Computed values

KMnZrF₇ (C2/m) by r2SCAN+U+rVV10 → bulk modulus K 54 GPa
columbite MgNb₂O₆ by r2SCAN → formation energy -2.99 eV/atom; vs expt.: formation enthalpy -2576 kJ/mol (powder, DSC heat of reaction of MgO with Nb2O5)
ScTi₃B₆ (Amm2) by r2SCAN → cell volume per atom 9.8 Å³/atom
BaPb₂ (R3̄m) by r2SCAN → cell volume per atom 40.8 Å³/atom
thortveitite (Sc₂Si₂O₇) (C2/m) by HSE06 → valence band complexity factor Nv*K* from HSE06 2.0, HSE06 hole effective mass along the lightest direction 1.83 m₀, HSE06-calculated hole mass mh along the highest-mass direction 6.69 m₀, minimum vertical separation between the two highest valence bands near the VBM (HSE06) 0.04 eV, assured hole Fermi surface complexity factor (HSE06) 1.1, assured hole density-of-states effective mass (HSE06) 3.48 m₀
RhGe₂ (Fm3̄m) by r2SCAN → bulk modulus K 140 GPa
Ba₄PbBi₂SnO₁₂ (R3) by r2SCAN → density ρ 7.82 g cm⁻³, energy above the convex hull of competing phases 12 meV/atom, cohesion energy 4.73 eV/atom, D(EF) 0.08 per eV per atom
Hf3Co2Cu2Sb4 (P-4m2), temperature: 300, bands: hse06, carriers: electrons, doping: 19 by r2SCAN's bands fitted to HSE06's (with spin-orbit coupling) → Eg of the adopted band structure in HSE06 with spin-orbit interaction 0.41 eV
Ga2As2H2ICl (Pm) by HSE06+D3 → calculated bandgap energy 1.62 eV
SrLaNiO₄ (I4mm), wavelength: 555, thickness: 200 by r2SCAN, for the best-conducting or the mean polarisation (remark: above a zero of ε1 at 0.44 eV that is too damped to count) → energy ħω_pl of the lowest plasma resonance (highest-conductivity or mean polarisation) 22.87 eV
B₆TeO₁₂ (Pnnm) by HSE06 → formation energy -2.03 eV/atom
Ca4Nb2O9 (P3c1) by r2SCAN → bulk modulus K 134 GPa
Ge₄SiO₄Te₂S₄ (I4̄), gap: HSE06, wavelength: 193, period: 100, width: 30, height: 150 by r2SCAN with the gap of HSE06, with independent particles → film refractive index at 193 nm 2.20, Im(ñ) of the film at 193 nm 0.87
V7SbO20 (P4/n) by r2SCAN+rVV10 → lowest optic-mode frequency ω_opt,min 54 1/cm, highest Γ-point phonon frequency including LO–TO splitting 1047 1/cm
Ag2Zn2GeSiTe6 (P1) by r2SCAN with the gap of HSE06, with independent particles → largest principal refractive index at 1550 nm 3.38
Nb3W2S10 (P-3m1) by r2SCAN → mean imaginary relative permittivity ε″ due to interband transitions in the 800–2500 nm range 7.9, mean absorption cross section per unit volume of a small sphere in water at wavelengths from 700 to 1350 nm 8.6 μm² per μm³, mean absorption cross section per unit volume of a small sphere in water at wavelengths from 400 to 700 nm 9.6 μm² per μm³
BaSr2Hf6N9 (P-31m) by r2SCAN → net magnetization 0.00 μB per atom
Ni₂V₈O₁₅ (C2/c) by r2SCAN → largest atomic magnetic moment 1.51 Bohr magnetons, μ0M 0.48 T, unsigned degree of spin polarisation at EF 100 %, energetic preference for ferromagnetism over the lowest-lying alternative ordering -43 meV per magnetic atom
TiNb4MoGa2 (P-4m2) by r2SCAN → cell volume per atom 16.6 Å³/atom
ScNb4C4N (P3m1) by r2SCAN → spread of the SC gap Δ(k) over the FS (r2SCAN, incl. any SOC correction) 30 %, intrinsic London penetration depth from r²SCAN, with any correction for spin-orbit coupling 93 nm, r2SCAN superconducting coherence length in the clean limit, including any spin-orbit correction 13 nm, product λ⟨ω²⟩ of EPC constant and mean square phonon frequency in r2SCAN, with any SOC correction 1449 meV², Allen-Dynes logarithmic average frequency ωln (r2SCAN, any SOC correction included) 28.1 meV
PbSb (P6₃/mmc) by r2SCAN → density ρ 8.54 g cm⁻³, cohesion energy 2.63 eV/atom, D(EF) 0.544 per eV per atom
MnCo₂Ga₄ (P4/mmm) by r2SCAN, from the optical spectrum → ħω_p (Drude) 1.95 eV
(C₂H₆)(CH₄)(HCl)₂(PBrF₂) (P1) by HSE06 → calculated bandgap energy 6.25 eV
Ti₂SiC (P6₃/mmc), (202̄3)-oriented surface by r2SCAN → γ_surf 2.49 J m⁻²